Task: estimate the r2SCAN+rVV10 result for monolayer Bi2Te3 stacked on monolayer GeH (remark: unreliable, as it has next to no gap).
Answer: interlayer distance 2.612 Å and interfacial dipole shift 0.042 eV

Q: What does G₀W₀@r2SCAN give for PbCrO4 (P2_1/c) (single point on the r2SCAN geometry)?
A: The calculated minimum direct band gap is 3.31 eV.
In the lab, it shows a band gap of 2.3 eV (monazite, monoclinic P21/n, optical absorption).

Q: What does r2SCAN meta-GGA give for CsIrP4O12 (P21)?
A: The Vzz(Ir) is -4.03 ×10²¹ V/m² and the ηQ(Ir) is 0.17.

Task: estimate the r2SCAN meta-GGA result for Pa2Ir6B (Fm-3m).
Answer: Vzz(Ir) -11.9 ×10²¹ V/m², ηQ(Ir) 0.00, size of the Ir NMR quadrupolar coupling CQ 234 MHz and highest Ir NQR frequency 117 MHz

Q: What does r2SCAN+rVV10 give for KCeAgTe4 (Pmmn)?
A: The Vzz(K) is 0.32 ×10²¹ V/m², the ηQ(K) is 0.14, the size of the K NMR quadrupolar coupling CQ is 0.465 MHz and the highest K NQR frequency is 0.233 MHz.

Q: What does r2SCAN meta-GGA give for Ti2MnPt3 (P4/mmm)?
A: The ηQ(Ti) is 0.00, the size of the Ti NMR quadrupolar coupling CQ is 0.288 MHz and the highest Ti NQR frequency is 0.062 MHz.

Task: estimate the r2SCAN+SOC result for Mn2Ni3Ga (P-3m1).
Answer: MAE density -0.12 MJ/m³ and E_MCA -0.010 meV per magnetic atom

Task: estimate the r2SCAN+U result for wolframite-type MnMoO4.
Answer: root-mean-square displacement of oxygen atoms along a at 298 K 0.085 Å, rms vibrational amplitude of O in the b direction at 298 K 0.087 Å and rms displacement of O along c at 298 K 0.083 Å

Q: What does r2SCAN+rVV10 and r2SCAN give for CdZnTeSe (Cc)?
A: The h⁺ polaron eff. mass is 0.41 m₀.

Q: What does r2SCAN meta-GGA give for Sr2Ca (P-3m1)?
A: The magnetic moment at the Ca site is -0.01 Bohr magnetons.

Q: What does DD-RSH-CAM give for an O-site vacancy in monoclinic Ba2MgSi2O7 (8f lattice site located at 0.2, 0.16, 0.77)?
A: The (2+/0) charge transition level above the VBM is 4.90 eV, the (2+/0) charge transition level below the CBM is 3.56 eV, the (0/-) charge transition level below the CBM is 0.22 eV and the (-/2-) charge transition level below the CBM is 0.19 eV.

Task: estimate the r2SCAN meta-GGA result for alpha-NbO(PO4).
Answer: calculated V(∂Eg^dir/∂V) -0.80 eV and incompressibility K 57.1 GPa

Q: What does r2SCAN+SOC give for electron carriers in Bi4Te3Se3 (Cm) (remark: The undoped crystal's own electrons and holes change the coefficient by 10 μV/K or more up to 10¹⁸ per cm³ at 300 K, up to 10¹⁹ at 600 K and up to 10²⁰ at 900 K, and the second set's often at heavier doping and lower temperature too. Those values hang on the gap, and on giving electrons and holes the same relaxation time. r2SCAN usually makes a gap too narrow. HSE06 gives these bands a gap of 0.21 eV)?
A: The S (900 K, doping 1e+18 cm⁻³) is -19 uV/K.

Task: estimate the r2SCAN+SOC result for Co3Pd (P6_3/mmc).
Answer: μ_orb of Pd (spins ∥ c) 0.023 Bohr magnetons and Pd orbital magnetic moment (spin quantization axis along a) 0.022 Bohr magnetons

Q: What does r2SCAN meta-GGA give for Mg8AuGa2 (Immm)?
A: The Vzz(Au) is -7.39 ×10²¹ V/m², the ηQ(Au) is 0.63, the size of the Au NMR quadrupolar coupling CQ is 97.7 MHz and the highest Au NQR frequency is 52.0 MHz.

Task: estimate the r2SCAN meta-GGA result for Ti3NbS6 (R-3).
Answer: ΘCW 1.7 K

Task: estimate the r2SCAN+SOC result for La3BiO3 (C2/m) (remark: The undoped crystal's own electrons and holes change the coefficient by 10 μV/K or more up to 10¹⁸ per cm³ at 600 K and up to 10¹⁹ at 900 K, and the second set's often at heavier doping and lower temperature too. Those values hang on the gap, and on giving electrons and holes the same relaxation time. r2SCAN usually makes a gap too narrow).
Answer: intrinsic carrier concentration ni at T = 300 K 9.6e+13 cm^-3

Q: What does r2SCAN meta-GGA give for a Cu interstitial defect in a-O63.64La18.18Si18.18 (avg. over sites) (remark: the same calculation in HSE06 failed its lab check; a learned potential made the glass)?
A: The (3+/2+) charge transition level above the VBM is 0.12 eV, the (2+/+) charge transition level above the VBM is 1.15 eV, the (+/0) charge transition level above the VBM is 4.07 eV, the (0/-) charge transition level above the VBM is 3.19 eV, the (3+/+) charge transition level above the VBM is 0.64 eV and the (+/-) charge transition level above the VBM is 3.63 eV.

Task: estimate the r2SCAN meta-GGA result for diamond(110) contacted by TaN.
Answer: interfacial energy σ 4.32 J m⁻²

Task: estimate the r2SCAN meta-GGA result for Ca3PdAu (P2_1/c).
Answer: Vzz(Au) -11.0 ×10²¹ V/m² and ηQ(Au) 0.30

Task: estimate the r2SCAN meta-GGA result for the 197Au nuclear gamma resonance (NGR) spectrum of ZrRhAuZn (I-4m2).
Answer: Au quadrupole splitting -0.33 mm/s, Vzz(Au) -3.09 ×10²¹ V/m² and ηQ(Au) 0.00

Q: What does r2SCAN meta-GGA give for Fe61Co16Si11B12 metallic glass (at.%) (remark: a learned potential made the glass)?
A: The modulus of elasticity is 146.025 GPa.

Task: estimate the r2SCAN+SOC result for FeIr2Al4 (R-3m).
Answer: MAE density -2.38 MJ/m³ and E_MCA -1.5 meV per magnetic atom

Q: What does r2SCAN meta-GGA give for Ni2RhAu (P4/mmm)?
A: The Vzz(Au) is 9.31 ×10²¹ V/m², the ηQ(Au) is 0.00, the size of the Au NMR quadrupolar coupling CQ is 123 MHz and the highest Au NQR frequency is 61.6 MHz.

Task: estimate the r2SCAN+SOC result for NiRh4CuAl2 (P4/mmm).
Answer: μ_orb of Rh (spins ∥ c) 0.020 Bohr magnetons and Rh orbital magnetic moment (spin quantization axis along a) 0.021 Bohr magnetons

Task: estimate the r2SCAN+rVV10 with HSE06 band edges result for the BP(110) (F-43m)/Bi2O3(11-1) (P2_1/c) heterojunction.
Answer: conduction band offset ΔEc (positive if lower in Bi2O3) 0.31 eV

Task: estimate the HSE06+SOC result for electron carriers in CsNaSe (P4/nmm).
Answer: maximum power factor per unit relaxation time (PF/τ) for Seebeck magnitudes ≥ 100 μV/K at 600 K 5.8 ×10¹⁰ W/(m K² s) and maximum power factor per unit relaxation time (PF/τ) for Seebeck magnitudes ≥ 100 μV/K at 900 K 14 ×10¹⁰ W/(m K² s)

Task: estimate the r2SCAN meta-GGA result for BaYAuSi3 (Fmmm).
Answer: Vzz(Au) 29.7 ×10²¹ V/m², ηQ(Au) 0.52, size of the Au NMR quadrupolar coupling CQ 393 MHz and highest Au NQR frequency 205 MHz

Q: What does r2SCAN meta-GGA give for MgZr2Ir2 (P4/mbm)?
A: The Vzz(Ir) is 10.0 ×10²¹ V/m², the ηQ(Ir) is 0.08, the size of the Ir NMR quadrupolar coupling CQ is 197 MHz and the highest Ir NQR frequency is 98.7 MHz.

Task: estimate the HSE06 hybrid DFT result for a Ge-site vacancy in Li2CaGeO4 (I-42m) (remark: further charges may be stable).
Answer: (0/2-) charge transition level above the VBM 3.20 eV and (0/2-) charge transition level below the CBM 2.97 eV

Q: What does GW (G₀W₀@r2SCAN) give for orthorhombic perovskite LaScO3?
A: The calculated minimum direct band gap is 6.43 eV, the bandgap calculated with spin–orbit coupling (SOC) is 6.42 eV and the calculated minimum vertical band gap in the presence of SOC is 6.42 eV.
Measurements on LaScO3 (Pnma) find a band gap of 6.0 eV (onset of optical conductivity).

Task: estimate the r2SCAN+rVV10 and r2SCAN result for SnGe3S4 (Pm).
Answer: h⁺ polaron eff. mass 0.86 m₀